Computed values

compound	space group	case	functional	remark	result	observed
tetragonal CuGaSe₂	P4₂/m	-	PET-OMat-S (machine-learned potential)	-	average volume per atom 29.4 Å³ per atom	CuGaSe2 (I-42d): volume = 21.76 Å³/atom (293 K, diffraction)
tetragonal Cl₆KRbTi	I-4	using the RbKZrCl₆ cell parameters	LDA	doubtful	effective mass of electrons 2.72 m0	-
rhombohedral Cd₂Te₇Zn₅	R3m	biaxially strained by +1% in the (0001) plane	bond-order (force field)	-	strain energy 1.334 meV atom⁻¹; mean in-plane stress σ_∥ (positive = tensile) 0.722 GPa	-
tetragonal BiFeO₄	I4₁/a	external pressure of 6 GPa	r2SCAN-L	-	magnetic moment 0.50 Bohr magnetons per atom	-
rhombohedral C₈MoSi₆Ti	R3m	external pressure of 5 GPa	PBEsol	-	average volume per atom 10.7 Å³ per atom	-
hexagonal NpP	P-6m2	-	HSE06	-	DOS near E_F (about ±0.2 eV) 0.277 states/eV per atom; electron spin polarization in an energy window around E_F 97.74 %; largest local spin magnetic moment μ_spin 3.614 μB; energy relative to the rock-salt phase 392.2 meV atom⁻¹	NpP (Fm-3m): ordered moment = 2.2 μB (for Np)
orthorhombic F₃P	Ama2	external pressure of 8 GPa	GW (G0W0@r2SCAN)	-	theoretical minimum direct energy gap 9.723 eV	-
rhombohedral S₈Sn₃Ti	R-3m	(11-20) plane strained biaxially by +2%, remaining dimensions unchanged	r²SCAN	-	mean nearest-neighbour (NN) spacing 2.525 Å; minimum first-shell coordination distance d_min of Ti 2.484 Å; d_max from Ti to its first coordination shell 2.491 Å	-
monoclinic Co₂FeNi₂Pt	Cm	-	OFR2	-	magnetic moment 1.32 Bohr magnetons per atom	-
cubic O₂V	Fm-3m	-	TPSS	-	DOS near E_F (about ±0.2 eV) 0.657 states/eV per atom; average electron speed at the Fermi level 1.445 10⁵ m/s; electron spin polarization in an energy window around E_F 99.98 %; largest local spin magnetic moment μ_spin 1.096 μB	-
PdAuIn3	P2/m	-	BLYP	doubtful: it includes the strain energy of another functional's geometry	heat of formation -0.20 eV/atom	-
tetragonal PbSeSnTe	P4/nmm	-	rev-vdW-DF2	-	heat of formation -0.43 eV/atom	-